{"compound": "ZrNbSi", "space_group": "P-62m", "method": "HSE", "remark": "without LO-TO splitting", "highest-frequency Γ mode without LO–TO splitting [cm⁻¹]": 437}
{"compound": "Pd3In2", "space_group": "P-3m1", "method": "GGA-PBEsol", "remark": "without LO-TO splitting", "highest-frequency Γ mode without LO–TO splitting [cm⁻¹]": 194}
{"compound": "Mg3Cu3P4", "space_group": "P-43m", "method": "PET-OMat-S (machine-learned potential)", "remark": "without LO-TO splitting", "highest-frequency Γ mode without LO–TO splitting [cm⁻¹]": 351}
{"compound": "CoPtNi2Si4", "space_group": "Pm", "method": "PET-OMat-S (machine-learned potential)", "remark": "without LO-TO splitting", "highest-frequency Γ mode without LO–TO splitting [cm⁻¹]": 433}
{"compound": "Nb6AlSnC2", "space_group": "Fm-3m", "method": "GGA-PBEsol", "remark": "without LO-TO splitting", "highest-frequency Γ mode without LO–TO splitting [cm⁻¹]": 664}
{"compound": "PbGe5", "space_group": "P2_1/m", "method": "MACE-MPA-0 (machine-learned potential)", "remark": "without LO-TO splitting", "highest-frequency Γ mode without LO–TO splitting [cm⁻¹]": 249}
{"compound": "Ag3TeO3F3", "space_group": "R3", "method": "GGA-PBEsol", "remark": "without LO-TO splitting", "highest-frequency Γ mode without LO–TO splitting [cm⁻¹]": 627}
{"compound": "AgIn4", "space_group": "R-3m", "method": "GGA-PBEsol", "remark": "without LO-TO splitting", "highest-frequency Γ mode without LO–TO splitting [cm⁻¹]": 135}
{"compound": "Cs3TaSeTe3", "space_group": "R3m", "method": "r²SCAN", "remark": "without LO-TO splitting", "highest-frequency Γ mode without LO–TO splitting [cm⁻¹]": 284}
{"compound": "C2H6Cd", "space_group": "P2_1/c", "system": "under 4 GPa pressure", "method": "PET-OMAD-S+D3(BJ) (machine-learned potential)", "remark": "without LO-TO splitting", "highest-frequency Γ mode without LO–TO splitting [cm⁻¹]": 3104}
{"compound": "BeCd5S4Te2", "space_group": "P3m1", "method": "BEEF-vdW", "remark": "without LO-TO splitting", "highest-frequency Γ mode without LO–TO splitting [cm⁻¹]": 548}
{"compound": "Zr2MnIr2NiAl2", "space_group": "P-4m2", "method": "PET-OMat-S (machine-learned potential)", "remark": "without LO-TO splitting", "highest-frequency Γ mode without LO–TO splitting [cm⁻¹]": 321}
{"compound": "Cd2Hg2Te3S", "space_group": "P1", "method": "PET-OMAD-S (machine-learned potential)", "remark": "without LO-TO splitting", "highest-frequency Γ mode without LO–TO splitting [cm⁻¹]": 252}
{"compound": "Fe4CoSn2", "space_group": "R-3m", "method": "MACE-MPA-0 (machine-learned potential)", "remark": "without LO-TO splitting", "highest-frequency Γ mode without LO–TO splitting [cm⁻¹]": 221}
{"compound": "cubic double perovskite barium yttrium niobate", "system": "+2.4% (001) biaxial strain, out-of-plane dimension fixed", "method": "GGA-PBEsol", "remark": "without LO-TO splitting", "highest-frequency Γ mode without LO–TO splitting [cm⁻¹]": 759, "measured": "unstrained Ba2YNbO6 (Fm-3m): highest zone-centre phonon 806 cm⁻¹ (powder, Raman)"}
{"compound": "Na2Li2SeTe", "space_group": "P4mm", "method": "SevenNet-0 (machine-learned potential)", "remark": "without LO-TO splitting", "highest-frequency Γ mode without LO–TO splitting [cm⁻¹]": 318}
{"compound": "Co2Ag", "space_group": "I4/mmm", "method": "r²SCAN", "remark": "doubtful: it relaxed to a cell whose proportions differ from the given one's by over 8%; without LO-TO splitting", "highest-frequency Γ mode without LO–TO splitting [cm⁻¹]": 270}
{"compound": "W2Co3PtNi2", "space_group": "Pmm2", "method": "MACE-MPA-0 (machine-learned potential)", "remark": "without LO-TO splitting", "highest-frequency Γ mode without LO–TO splitting [cm⁻¹]": 244}
{"compound": "Ta7Fe", "space_group": "Im-3m", "method": "HSE", "remark": "without LO-TO splitting", "highest-frequency Γ mode without LO–TO splitting [cm⁻¹]": 199}
{"compound": "corundum-type gallia", "method": "GGA-PBEsol", "remark": "without LO-TO splitting", "highest-frequency Γ mode without LO–TO splitting [cm⁻¹]": 670, "measured": "Ga2O3 (corundum, R-3c): highest zone-centre phonon 686.7 cm⁻¹ (film, Raman scattering)"}
{"compound": "4H-ZnS", "space_group": "P63mc", "method": "GGA-PBEsol", "remark": "without LO-TO splitting", "highest-frequency Γ mode without LO–TO splitting [cm⁻¹]": 338, "measured": "ZnS (F-43m): highest zone-centre phonon 277 cm⁻¹ (Raman scattering at room temperature)"}
{"compound": "Ba2In7Sn", "space_group": "P-4m2", "method": "PET-OMat-S (machine-learned potential)", "remark": "without LO-TO splitting", "highest-frequency Γ mode without LO–TO splitting [cm⁻¹]": 153}
{"compound": "FeCo4In5", "space_group": "P4/mmm", "method": "PET-OMat-S (machine-learned potential)", "remark": "without LO-TO splitting", "highest-frequency Γ mode without LO–TO splitting [cm⁻¹]": 200}
{"compound": "AuAg2Bi4", "space_group": "C2/m", "method": "PET-OMAD-S (machine-learned potential)", "remark": "without LO-TO splitting", "highest-frequency Γ mode without LO–TO splitting [cm⁻¹]": 122}
{"compound": "Cu5SnSi", "space_group": "P4/mmm", "method": "PET-OMat-S (machine-learned potential)", "remark": "without LO-TO splitting", "highest-frequency Γ mode without LO–TO splitting [cm⁻¹]": 338}
{"compound": "In4Ga2P5As", "space_group": "P3m1", "method": "GFN1-xTB (tight binding)", "remark": "without LO-TO splitting", "highest-frequency Γ mode without LO–TO splitting [cm⁻¹]": 371}
{"compound": "Nb5Se3S", "space_group": "Cm", "method": "MACE-MPA-0 (machine-learned potential)", "remark": "without LO-TO splitting", "highest-frequency Γ mode without LO–TO splitting [cm⁻¹]": 295}
{"compound": "CoNi5", "space_group": "Cmmm", "method": "SevenNet-l3i5 (machine-learned potential)", "remark": "without LO-TO splitting", "highest-frequency Γ mode without LO–TO splitting [cm⁻¹]": 308}
{"compound": "C10H8ClN3", "space_group": "P-1", "method": "rVV10", "remark": "without LO-TO splitting", "highest-frequency Γ mode without LO–TO splitting [cm⁻¹]": 3164}
{"compound": "Ag2In4BiSbSe4", "space_group": "C222", "method": "PET-MAD-S 1.6+D3(BJ) (machine-learned potential)", "remark": "without LO-TO splitting", "highest-frequency Γ mode without LO–TO splitting [cm⁻¹]": 198}
{"compound": "Cu3VS3Te", "space_group": "R3m", "method": "r²SCAN", "remark": "without LO-TO splitting", "highest-frequency Γ mode without LO–TO splitting [cm⁻¹]": 443}
{"compound": "C6H14O5", "space_group": "C2", "system": "under 1.5 GPa pressure", "method": "HSE06+D3(BJ)", "remark": "without LO-TO splitting", "highest-frequency Γ mode without LO–TO splitting [cm⁻¹]": 3448}